DFT results

- Ir₃CoNb₄ (space group I4/mmm): r²SCAN volume 15.4 Å³/atom
- CdAg₂GeS₄ (space group I-42m), +1% [100] uniaxial strain: r²SCAN volume 23.0 Å³/atom
- AgCu₃Ba₂O₄ (space group C2/m): r²SCAN volume 17.0 Å³/atom
- GaIn₃Au₄Hf₄ (space group P-43m): PBEsol volume 21.3 Å³/atom
- Nb₂CaO₆ (space group C2/m), -1% equibiaxial strain in (001): vdW-DF volume 14.4 Å³/atom; vs experiment: unstrained Nb2CaO6 (Pbcn): volume = 12.41 Å³/atom (diffraction)
- Au₂Pt₄MnMgN₂ (space group I4/mmm): PBEsol (remark: not the ground state) volume 13.8 Å³/atom
- AgPd₂As (space group Fm-3m): r2SCAN+rVV10 volume 15.7 Å³/atom
- Bi₂MgCaRb₂ (space group P-4m2): AM05+SOC volume 39.3 Å³/atom
- BiPdCa (space group F-43m): r²SCAN volume 25.7 Å³/atom
- PtSn₃S₄Se₂Te₂ (space group P1): HSE06+D3(BJ) volume 23.3 Å³/atom
- K2HfF4BrCl (space group Cm), at 1.5 GPa: PBEsol volume 19.9 Å³/atom
- stannite CdCu₂GeS₄: PBEsol volume 19.3 Å³/atom; vs experiment: CdCu2GeS4 (Pmn21): volume = 19.85 Å³/atom (diffraction)
- In₂Zn (space group I4/mcm): r²SCAN volume 22.1 Å³/atom
- Ga₅P₄Bi (space group R3m): r²SCAN volume 22.3 Å³/atom
- Ga₅AuTe₈ (space group P-42m): r²SCAN volume 31.1 Å³/atom
- Ge₅S₄Te (space group R-3m): PBEsol volume 20.3 Å³/atom